Simulation summary

PbCdTe2 (space group R-3m), (11-20) surface, 8.8 Å film / PBEsol / calculated direct gap E_g,dir 0.999 eV
orthorhombic Cu4In3Sn (space group No. 25) / r2SCAN (remark: doubtful: it includes the strain energy of another functional's geometry) / formation energy per atom 0.04 eV/atom
orthorhombic SrZrAg2Ga2 (space group No. 44), (100) surface plane, 4.3 Å thick layer / PBE / γ_surf 0.84 J m⁻²
monoclinic PtPdGeSi (space group No. 11) / LDA (remark: doubtful: it includes the strain energy of another functional's geometry) / formation energy per atom -0.58 eV/atom
w-boron nitride (space group No. 186), point defect Li_i⁰, B-rich chemical potentials, 36 atoms per supercell, biaxial ε_∥ = +1.5% in (0001) / PBEsol / formation energy E_f 6.99 eV
tetragonal MgZnO2 (space group No. 123), (110) surface plane, 4.3 Å thick layer / MACE-MPA-0 (machine-learned potential) / γ_surf 0.70 J m⁻²
monoclinic SnGeSb2Te5 (space group No. 8), (010) surface plane, 12.4 Å thick layer / HSE06 / calculated band gap E_g 0.88 eV
diopside (CaMgSi2O6) (space group C2/c), Bi substituting for Mg, 1 in 4 / PBEsol / lattice parameter a 9.838 angstrom / lattice parameter b 9.277 angstrom / unit-cell edge length c 5.364 angstrom / average distance from the dopant site to its 6 nearest neighbors 2.401 angstrom / ΔV_atom/V_atom 6.679 %
tetragonal TiIn (space group No. 123), (110) surface plane, 10.5 Å thick layer / PBE+rVV10L / density of states within about 0.2 eV of the Fermi energy 0.995 states/eV per atom
alpha-molybdenum trichloride / rVV10 / lattice parameter a 6.149 angstrom / lattice parameter b 9.853 angstrom / unit-cell edge length c 6.302 angstrom [measured: a = 6.112, b = 9.782, c = 6.315 Å (300 K, powder X-ray diffraction, on the paper's own axes)]
In3GaS4, nanosheet / r2SCAN / formation energy per atom -0.71 eV/atom
rhombohedral In5PAsSb3 (space group No. 160), (11-20) surface plane, 8.9 Å thick layer / PBEsol / calculated direct gap E_g,dir 0.793 eV
rhombohedral CoPd (space group No. 166), (10-10) surface plane, 5.4 Å thick layer / PBE / density of states within about 0.2 eV of the Fermi energy 1.207 states/eV per atom / spin polarisation in the vicinity of the Fermi level -74.66 % / maximum local spin moment 2.003 μB
orthorhombic WMo3S8 (space group No. 25), point defect V_S⁰ (site 3 of 4), relative to the pure elements, supercell of 24 atoms / MACE-MPA-0+D3(BJ) (machine-learned potential) / formation energy E_f 3.18 eV
tetragonal Fe4Co3Ni (space group No. 123), point defect Cu_Co (site 1 of 2), dopant: Cu, 16.7% / PBE / density of states within about 0.4 eV of the Fermi energy 0.953 states/eV per atom / spin polarisation in the vicinity of the Fermi level -66.82 % / total spin magnetic moment of the cell 31.92 μB / maximum local spin moment 2.750 μB
2H-tungsten diselenide (space group No. 194), point defect W_Se⁰, 24-atom host supercell, W-rich regime / rVV10 / formation energy E_f 4.84 eV
trigonal Pb3SSeTe (space group No. 156), (11-20) surface plane, 4.4 Å thick layer / PBE / ionisation energy 4.83 eV
Mg3ZnO4 (space group C2/m), Cu substituting for Zn, 1 in 4 / PBE / calculated widest DOS gap near the Fermi level E_F 1.887 eV / calculated E_gap (HOMO-LUMO) 0.058 eV
trigonal W4S3Se4Te (space group No. 156), point defect Bi_Se (site 3 of 4), 1 out of 12 / r2SCAN+D3(BJ) / lattice parameter a 3.274 angstrom / unit-cell edge length c 26.30 angstrom / average distance from the dopant site to its 3 nearest neighbors 2.875 angstrom / ΔV_atom/V_atom 1.376 %
MnPd2 (space group Pnma) / r2SCAN / density of states within about 0.4 eV of the Fermi energy 0.352 states/eV per atom / maximum local spin moment 4.162 μB [measured: ordered moment 4 μB (orthorhombic, powder, for Mn, sample with 32 at% Mn, neutron diffraction)]
ScInAlN3 (space group P3m1), neutral Sc vacancy, 24-atom cell / r2SCAN (remark: doubtful) / total spin magnetic moment of the cell 2.953 μB
tetragonal CaPd2As2 (space group No. 139), (100) surface plane, 4.3 Å thick layer / r2SCAN / work function Φ 4.23 eV
hexagonal Hf5Si3 (space group No. 193), point defect Nb_Hf (15-fold site), dopant: Nb, 10% / LDA (VWN) / density of states within about 0.4 eV of the Fermi energy 0.573 states/eV per atom
FeB-type zirconium monosilicide, (100) surface plane, 10.4 Å thick layer / PBE / work function Φ 2.69 eV
cubic CoFe (space group No. 221), (110) surface plane, 9.9 Å thick layer / LDA / net magnetization 2.20 μB/atom
CdBe4S3Se2 (space group Cm), neutral O interstitial, 30-atom cell, from the pure elements / r2SCAN / formation energy E_f -0.96 eV
cubic ZnSe (zinc selenide) (space group No. 225) / PBEsol / volume 18.4 Å3/atom [measured: ZnSe (F-43m): volume 22.76 Å³/atom (diffraction)]
MoP (space group P-6m2), (11-20) surface, 4.8 Å film / LDA / work function Φ 4.95 eV
Hf5N5O2 (space group C2/m), neutral O vacancy, 36-atom cell / r2SCAN / mean radial displacement of the defect's first coordination shell (positive outward) -0.017 angstrom / maximum host-atom displacement 0.100 angstrom
tetragonal Sr2NbTiO6 (space group No. 123) / r2SCAN+rVV10 / density of states within about 0.4 eV of the Fermi energy 0.208 states/eV per atom
monoclinic BiVP2Br2 (space group No. 6), point defect Bi_V⁰, calculated in a cell of 24 atoms / PBE+D3(BJ) / density of states within about 0.4 eV of the Fermi energy 0.366 states/eV per atom
rhombohedral CsO3Cl (space group No. 160) / PBE / volume 21.6 Å3/atom [measured: volume 19.67 Å³/atom (298 K, diffraction)]